DFT results

Crystal  Symmetry  System  Theory  Remark  Result  experiment
rhombohedral ordered Sn$_{0.5}$Si$_{0.5}$O$_2$  No. 166  with the lattice vectors of GeSiO$_4$  HSE06@PBE  -  calculated smallest direct gap 5.933 eV  -
2H-SiC  P63mc  started as wurtzite  r2SCAN+D3(BJ)  -  energy relative to the P63mc (form 1) structure 3.90 meV/atom  -
alpha-quartz SiO$_2$  -  +3.6% (0001) biaxial strain  PBEsol  without LO-TO splitting  top optical phonon 1153 cm⁻¹  unstrained SiO2 (P3221): highest zone-centre phonon = 1157 cm⁻¹ (1.5 K, infrared reflectivity fit)
Mo2Se3Te  P3m1  +2.4% uniaxial strain along [11-20]  HSE06  -  calculated smallest direct gap 1.411 eV  Mo2Se3Te (alloy, P63/mmc): optical gap = 1.42 eV (1 layer, photoluminescence peak)